Computed values

rhombohedral Ti₂CN (R3̄m, #166) / DFT (r2SCAN) / electronic density of states near the Fermi level (within about 0.2 eV): 0.321 states/eV per atom / mean Fermi velocity ⟨vF⟩: 6.222 10⁵ m/s
α-quartz silicon dioxide (0001) surface, film thickness 5.4 Å / HSE06@PBE / theoretical lowest direct bandgap: 5.543 eV [experiment: bulk SiO2 (P42/mnm): optical gap = 8.75 eV (single crystal, 290 K, optical absorption threshold)]
trigonal indium gallium selenide InGaSe₂ (P3̄m1, #164), Zn substituting for In, substitution level 1/8 / DFT (LDA) (remark: doubtful) / M_tot per cell: 0.474 μ_B / maximum atom-resolved spin moment: 0.040 μ_B
rhombohedral carbon (R3̄m, #166), sheet, 3 ML / r²SCAN+rVV10 (remark: doubtful) / work function: 4.33 eV [experiment: C (graphene, P63/mmc): work function = 4.6 eV (monolayer)]
monoclinic GaAl₅As₅P (Pm, #6) / DFT (LDA) (remark: doubtful: it includes the strain energy of another functional's geometry) / energy of mixing ΔE_mix (reference states: GaAl₅As₆ and GaAl₅P₆, both in space group Pmm2): 0.809 meV atom⁻¹
FeAs2 (Pnnm), (010) surface, 12.0 Å film / WC (remark: doubtful) / theoretical energy gap: 0.00 eV [experiment: bulk FeAs2 (Pnnm): band gap = 0.22 eV (298 K)]
cubic Ga₄Sb₃As (P4̄3m, #215) / DFT (LDA) / electronic density of states near the Fermi level (within about 0.4 eV): 0.052 states/eV per atom
hexagonal La2O3 (P-3m1), N substituting for O (6-fold site), under +1.5% of biaxial strain in the (0001) plane, 1 in 18 / DFT-PBE / M_tot per cell: 1 μ_B / maximum atom-resolved spin moment: 0.756 μ_B
MgSn5O6 (Pmm2), sheet, 1 layer / PBE+D3(BJ) / cleavage energy Ecl: 0.46 J/m2
rhombohedral BFO (R3c, #161), neutral Fe vacancy, 30 atoms per supercell / DFT-PBE / M_tot per cell: 0.000 μ_B / maximum atom-resolved spin moment: 3.551 μ_B
Al6InGeP6As2 (P1), middle pair / optB88-vdW (remark: doubtful: it includes the strain energy of another functional's geometry) / energy of the pair relative to the two isolated defects: -0.016 eV
rock-salt lithium chloride (001) surface, film thickness 7.7 Å / DFT-PBEsol / γ_surf: 0.18 J/m2
monoclinic lanthanum tantalate (001) surface, film thickness 7.6 Å / DFT-PBE / theoretical lowest direct bandgap: 4.109 eV
zinc-blende boron phosphide (110) surface (F4̄3m, #216), film thickness 11.3 Å / DFT-PBEsol / electron affinity: 5.40 eV
niobium monoboride, (001) film, slab thickness of about 8 Å / DFT (LDA) / work function: 3.58 eV
MgZn2O3 (P3m1), neutral Zn vacancy (site 4 of 4), 36-atom cell / DFT-PBEsol (remark: doubtful: the moment doesn't fit the electron count, so bands are partly filled on this k-mesh) / M_tot per cell: 1.714 μ_B / maximum atom-resolved spin moment: 0.281 μ_B
Rb2CaH4, (001) film, about 15 Å thick, with Cl for the outermost H / hybrid DFT (HSE06) / theoretical energy gap: 4.77 eV
hcp Mg (P63/mmc), (0001) surface, 20.6 Å film / PBE+D3(BJ) (remark: doubtful: it includes the strain energy of another functional's geometry) / γ_surf: 0.79 J/m2 [experiment: Mg (P63/mmc): mean surface energy = 0.79 J/m²]
NaBaSrO6Cl (F-43m) / MACE-MPA-0 (machine-learned potential) / cell volume per atom: 13.5 Å³/atom
Sn2S2SeTe (P3m1), neutral Se-on-S antisite (site 1 of 4), 36-atom cell / PBE+D3(BJ) / mean outward displacement of first-shell atoms from the defect site: 0.038 angstrom / largest displacement of a host atom: 0.065 angstrom
nickel germanide, (100) film, ≈8 Å thick, Ge → Si substitution at the outermost Ge sites / DFT-PBE / electronic density of states near the Fermi level (within about 0.2 eV): 0.538 states/eV per atom
SnGe4Si7 (P1), Sb substituting for Ge (site 1 of 4), 1 in 8 / DFT (r2SCAN) / cell length a: 3.967 angstrom / cell parameter along the b axis: 6.932 angstrom / c-axis length: 10.55 angstrom / average distance from the impurity site to the 4 nearest atoms: 2.642 angstrom / atomic volume change ΔΩ/Ω0: 1.740 %
Pt₂Se₃Te, sheet / DFT-PBE (remark: doubtful) / electron affinity: 4.79 eV
tetragonal Mg-Pd-Ag compound Mg₂PdAg (P4/mmm, #123), Li substituting for Ag, substitution level 1/8 / DFT-PBE / electronic density of states near the Fermi level (within about 0.4 eV): 0.357 states/eV per atom